Computed values

formula, symmetry, system, theory, volume per atom [Å^3/atom], experiment
Mo₃WSe₈, Pmm2, -1.5% (010) biaxial strain, r²SCAN+rVV10, 20.3, -
TiHfSi₄, F222, -, DFT (PBEsol), 14.9, -
Mo₅W₃N₈, P-6m2, -1.5% (0001) biaxial strain, MACE-MPA-0 (machine-learned potential), 9.7, -
Cu2MgSnS4, I-4, -, PET-MAD-S 1.6 (machine-learned potential), 20.6, -
Ge₅Sn₃, P3m1, under uniaxial strain of -1.2% in the [0001] direction, GFN1-xTB (tight binding), 27.2, -
SnCdLu, F-43m, -, SevenNet-0 (machine-learned potential), 26.9, -
TiSi₂N₄, Cc, -, DFT (PBE), 10.6, -
4H-ZnS, P63mc, started as P63mc, PBE+D3(BJ), 19.8, "volume = 19.81 Å³/atom (4-layer polytype, diffraction)"